DFT results

GW (G0W0 from PBE) gives GaNaS2 (space group I4/mcm) a calculated E_g of 4.00 eV.
PBE0@PBE predicts that GeZrO4 (space group Cmmm) (-1% uniaxial strain along [010]) has a calculated E_g of 3.97 eV.
DFT (LDA) gives ordered Sn0.75Si0.25C (space group P-43m) (biaxial ε_∥ = +0.8%, (001) plane) a m_h* (harmonic average over directions) of 0.500 m₀, a strain energy E_s of 1.477 meV per atom and a mean in-plane stress (negative in compression) of 2.079 GPa.
PBE+D3(BJ) predicts that ReMoS2Se2 (space group P-6m2) has an a of 3.153 angstrom, a c-axis length of 12.54 angstrom, a density ρ of 7.755 g/cm³ and an average nearest-neighbor distance of 2.469 angstrom.
SevenNet-l3i5 (machine-learned potential) predicts that FeNiB2 (space group Imma) (+4.5% biaxial strain in the (001) plane, other dimensions held) has a strain energy E_s of 44.62 meV per atom and a mean in-plane stress (negative in compression) of 18.50 GPa.
MACE-MPA-0 (machine-learned potential) gives TaZr2W4Al (space group P4/mmm) a second-order elastic constant C44 of 50.65 GPa, a ν (Hill average) of 0.395, a v_L (polycrystal) of 4.253 km/s, a polycrystalline transverse sound velocity of 1.772 km/s and a Debye temperature derived from elastic moduli of 229.4 K.
DFT-PBE predicts that sodium lanthanum titanate (NaLaTi2O6) (space group P4/mmm) has an electron band mass of 0.60 m₀.
DFT (LDA) predicts that In2Ag (space group R3m) (at a pressure of 2 GPa) has a density of states within about 0.2 eV of the Fermi energy of 0.353 states/eV per atom.
Experiment gives MgF2 (P42/mnm) a band gap of 12.4 eV (reflectance). hybrid DFT (HSE06) gives fluorite magnesium fluoride a calculated E_g of 8.40 eV.
DFT (r2SCAN) gives VMgGeO5 (space group P-1) a maximum spin magnetic moment on a single atom of 1.020 μB.
GLLB-SC gives GeSSe (space group Pc) a calculated E_g of 3.07 eV.
DFT-PBEsol predicts that Al5In2As7 (space group I-4m2) (biaxial ε_∥ = -1.5%, (110) plane) has an a of 4.100 angstrom, a c-axis length of 39.91 angstrom, a density ρ of 4.403 g/cm³, an average nearest-neighbor distance of 2.477 angstrom, a shortest As nearest-neighbour distance of 2.452 angstrom and a longest As bond length in the first coordination shell of 2.595 angstrom.
SevenNet-0 (machine-learned potential) gives ordered Ga0.5Al0.5N (space group P3m1) (biaxial ε_∥ = -2%, (0001) plane) an average volume per atom of 10.9 A^3/atom.
When AlAs (F-43m) is measured, the volume is 22.67 Å³/atom (diffraction). CHGNet 0.3.0 (machine-learned potential) predicts that aluminum arsenide (AlAs) has an average volume per atom of 23.6 A^3/atom.
DFT-PBEsol predicts that SnHfO4 (space group I41/a) (remark: doubtful) has a m_h* (harmonic average over directions) of 2.035 m₀.
When unstrained SrTiO3 (Pm-3m) is measured, the band gap is 3.2 eV (bulk). hybrid DFT (HSE06) predicts that cubic STO (+2% biaxial strain in (001), no Poisson relaxation) has a calculated E_g of 3.06 eV.
GFN1-xTB (tight binding) predicts that NbSi4C3Ge2 (space group P3m1) (at a pressure of 6 GPa) has a density of states within about 0.2 eV of the Fermi energy of 0.489 states/eV per atom.
optB88-vdW predicts that WMo3Te8 (space group Imm2) (at 6 GPa) has an average volume per atom of 24.3 A^3/atom.
PBE+D3(BJ) gives TiPS3 (space group R-3) (biaxial ε_∥ = -1%, (0001) plane) an a of 5.803 angstrom, a c-axis length of 18.40 angstrom, a density ρ of 3.249 g/cm³, an average nearest-neighbor distance of 2.137 angstrom, a shortest P nearest-neighbour distance of 2.052 angstrom and a longest P bond length in the first coordination shell of 2.207 angstrom.
PET-OMAD-S (machine-learned potential) predicts that RbN2 (space group I4/mmm) has a lowest zone-centre optic mode frequency (negative when imaginary) of 143.2 1/cm.
DFT-PBEsol predicts that Ni3Co2Si10 (space group R-3m) (biaxial ε_∥ = -0.8%, (0001) plane) has a density of states within about 0.4 eV of the Fermi energy of 0.211 states/eV per atom, a strain energy E_s of 1.814 meV per atom and a mean in-plane stress (negative in compression) of -2.945 GPa.
As measured, NaBr (Fm-3m) has a highest zone-centre phonon of 135 cm⁻¹ (film, far-infrared transmission). AM05 gives rocksalt sodium bromide (space group Fm-3m) (remark: without LO-TO splitting) a highest Γ-point phonon frequency of 125 1/cm.
DFT-PBEsol gives Cu2Mg3P2S (space group P4/mmm) a formation energy of -0.59 eV per atom.
PET-MAD-S 1.6 (machine-learned potential) gives Y5Si3Ge (space group P6_3/mcm) a lowest zone-centre optic mode frequency (negative when imaginary) of 64.42 1/cm.
When unstrained Si (phase not stated) is measured, the smallest direct gap is 3.4 eV (4.2 K, at the Γ point). SCC-DFTB (tight binding) predicts that silicon-XII (uniaxially strained by +1% along [0001]) has a calculated smallest direct gap of 0.759 eV.
r²SCAN+D3(BJ) predicts that zinc silicon nitride (ZnSiN2) (space group P-6m2) has a density of states within about 0.2 eV of the Fermi energy of 0.255 states/eV per atom and a mean Fermi speed of 5.200 10⁵ m/s.
PET-OMAD-S (machine-learned potential) predicts that CaGaAl2As (space group P3m1) (-2% uniaxial strain along [0001]) has a strain energy E_s of 1.615 meV per atom and a σ (uniaxial, tension positive) of -1.195 GPa.
PBE+U predicts that Ag2Mn2F7 (space group Imma) has a net spin moment of 0.82 μ_B/atom.
hybrid DFT (HSE06) predicts that HfTiO4 (space group P21/m) (+2.4% biaxial strain in the (010) plane) has a calculated smallest direct gap of 4.998 eV.
DFT (LDA) gives MnBi2Te4 (space group R-3m) (-1.5% biaxial strain in the (0001) plane) a net spin moment of 0.71 μ_B/atom.
PBE+U predicts that Rb2Fe2Ge2O7 (space group Cm) has an average volume per atom of 13.7 A^3/atom.
DFT-PBEsol gives ordered MgSn0.5Ge0.5O3 (space group R3) a B_0 of 179 GPa.